At the GGA-PBEsol level, cubic perovskite calcium titanium oxide shows a lattice constant a of 3.844 Å, a density of 3.973 g/cm³ and a mean distance to the nearest neighbour of 2.081 Å. Experimentally, CaTiO3 (Pm-3m) has a = 3.897 Å (cubic perovskite, high-temperature phase, above about 1400 C). Experimentally, CaTiO3 (orthorhombic, Pnma) has a density of 4.1 g/cm³.

According to PBE+D3(BJ), In3GaSe2S2 (space group P3m1, No. 156) ((0001) in-plane biaxial strain of +1.5%) has a volume of 27.2 Å³/atom.

At the GGA-PBE level, B2AsSb (space group P3m1, No. 156) ((0001) in-plane biaxial strain of -2.4%) shows an energy relative to the unstrained cell of 18.91 meV/atom and a mean in-plane stress, positive in tension of -8.017 GPa.

At the GGA-PBEsol level, a sheet of Ge2SSe (remark: without LO-TO splitting) shows a highest zone-center phonon of 312 cm-1.

According to optB88-vdW+U, Ta3VO10 (space group Pm) (at 5 GPa) has a computed smallest direct gap of 2.068 eV.

At the GGA-PBE level, CdBeSSe (space group P3m1, No. 156) shows a computed band gap of 1.14 eV.

At the GGA-PBE level, corundum-type indium sesquioxide shows an electron effective mass of 0.14 m_e. Experimentally, In2O3 (Ia-3) has an electron mass of 0.3 m_e (crystalline).

According to MACE-MPA-0 (machine-learned potential), Sc3InN4 (space group Pm-3m, No. 221) (under an applied pressure of 10 GPa) (remark: without LO-TO splitting) has a highest zone-center phonon of 530 cm-1.

At the GGA-PBE level, Sr2ZrTiO6 (space group P4/mmm) shows a computed band gap of 1.75 eV.

At the GGA-PBEsol level, HfZr3S8 (space group Pmmm, No. 47) shows a formation energy of -1.34 eV/atom.

According to GGA-PBE, Ge3Si3N8 (space group Imm2) (+1.5% shear strain between [001] and [010]) has a mean distance to the nearest neighbour of 1.870 Å, a shortest distance from N to its first shell of neighbours of 1.804 Å and a longest distance from N to its first shell of neighbours of 2.018 Å.

According to PBE+U, Gd3Pd4Si4 (space group Immm) has a magnetic moment of 1.98 μB/atom.

At the r2SCAN+rVV10 level, Al (space group Fm-3m) (started as I4/mmm) shows a computed band gap of 0.00 eV. Measurements on it find a band gap of 0 eV (a metal, no gap).

According to r2SCANh, ε-molybdic oxide has a computed band gap of 2.90 eV. Measurements on MoO3 (orthorhombic alpha-MoO3, Pnma) find a band gap of 3.2 eV.

At the RPBE level, WCrB8 (space group C2/m) (remark: doubtful: it includes the strain energy of another functional's geometry) shows a formation energy of -0.18 eV/atom.

According to r²SCAN, SnGeO4 (space group P2/c, No. 13) ((100) biaxial strain, ε∥ = -3.6%, ε⊥ = 0) has an energy relative to the unstrained cell of 47.27 meV/atom and a mean in-plane stress, positive in tension of -21.71 GPa.